DFT results

Bi1 N1 Y2 (P4/nmm) was studied in DFT (PBEsol), where its density of states within about 0.2 eV of the Fermi level equals 0.112 states/eV per atom, its shear modulus (Hill average) equals 33.10 GPa, its Young's modulus (Hill average) equals 86.83 GPa, its elastic constant C11 equals 129.6 GPa, its elastic constant C12 equals 105.5 GPa and its elastic constant C13 equals 25.07 GPa.
Hg3 Mg1 Te4 (P-43m) was studied in PET-MAD-S 1.6 (machine-learned potential), where its volume equals 35.1 Å³/atom.
Within HSE06 hybrid DFT, MgS (P42/mnm) (on the lattice of MgSe) is found to have a calculated smallest direct gap of 3.832 eV.
lead metastannate (PbSnO3) (Pnma) was studied in HSE06 hybrid DFT, where its calculated smallest direct gap equals 3.137 eV. In the lab, PbSnO3 (Fd-3m) shows a band gap of 2.8 eV (powder, UV-vis diffuse reflectance).
Au1 Cu1 I2 (P-4m2) was studied in rSCAN, where its energy of mixing from CuI and AuI in the F-43m structure equals 5.861 meV/atom.
Within DD-r2SCANH, Al6 As5 P1 (C222) (+0.75% biaxial strain in the (001) plane) is found to have a calculated band gap of 2.20 eV.
Pb4CdSTe4 (R-3m) (+1% uniaxial strain along [1-100]) was studied in DFT-LDA, where its volume equals 29.4 Å³/atom.
Au1 Ta3 (Pm-3n) (on the lattice of Hf3Au) was studied in HSE06 hybrid DFT, where its density of states within about 0.2 eV of the Fermi level equals 1.017 states/eV per atom.
Within HSE06 hybrid DFT, In1 Lu1 Se2 (R3m) (+1% biaxial strain in the (0001) plane, other dimensions held) (remark: without LO-TO splitting) is found to have a highest zone-center phonon frequency of 163 cm-1.
Co2 Mg1 Mn1 (P4/mmm) (-2.25% biaxial strain in the (001) plane, other dimensions held) was studied in r2SCAN meta-GGA (remark: without LO-TO splitting), where its highest zone-center phonon frequency equals 316 cm-1.
La2 Ni1 Zn1 (Amm2) (at 6 GPa) was studied in DFT (PBEsol) (remark: without LO-TO splitting), where its highest zone-center phonon frequency equals 217 cm-1.
Within HSE06 hybrid DFT, Ag2 Mo3 O16 Se3 (C2) is found to have a calculated smallest direct gap of 3.658 eV.
CsK2Sb (Fm-3m) (-3% biaxial strain in the (001) plane, other dimensions held) was studied in PET-OMat-S+D3(BJ) (machine-learned potential), where its energy relative to the unstrained cell equals 8.149 meV/atom and its mean in-plane stress, positive in tension equals -1.185 GPa.
Ag1 Au3 Zn2 (P4/mmm) (on the lattice of Au3AgCu2) was studied in HLE17, where its density of states within about 0.2 eV of the Fermi level equals 0.257 states/eV per atom.
As2 Be1 Cs1 K2 Rb1 (R3m) was studied in TM, where its volume equals 36.8 Å³/atom.
MgAgAs-type LuNiSb (at 4 GPa) was studied in DFT (PBEsol), where its volume equals 19.0 Å³/atom. In the lab, LuNiSb (F-43m) at ambient pressure shows a volume of 20.04 Å³/atom (diffraction).